Simulation summary

compound  symmetry  case  theory  remark  result  expt.
CdZnS2  R3m  -  DFT-PBEsol  doubtful  isotropically averaged refractive index n(λ → ∞) 2.510  -
HfPtSe4  P-3m1  -  PBE+D3(BJ)  -  near-Fermi-level density of states (DOS, window half-width ≈ 0.2 eV) 0.131 states/eV per atom  -
LiMo3S6  P-3m1  -  GFN1-xTB (tight binding)  -  cell volume per atom 16.2 A^3/atom  -
Li7TaAs4  C2/c  -  rSCAN  -  calculated lowest direct bandgap 2.047 eV  -
ordered Ge0.25Si0.75O2  P312  P312-ordered, unlike-pair fraction 50%  MACE-MPA-0 (machine-learned potential)  -  cell volume per atom 16.8 A^3/atom  -
Ba2NbTiO6  P4/mmm  +6.75% shear strain between [100] and [001]  PET-OMat-S (machine-learned potential)  -  strain energy Es 18.52 meV/atom; σ_shear 6.438 GPa  -
TiWAl6  C2/m  -  EAM (force field)  doubtful: it relaxed to a cell whose proportions differ from the given one's by over 8%  lowest ω_opt(Γ) (< 0 if imaginary) 76.13 cm^-1  -
face-centered cubic Mo  -  -  DFT (LDA)  -  cell volume per atom 15.3 A^3/atom  Mo (Im-3m): volume 15.57 Å³/atom (diffraction)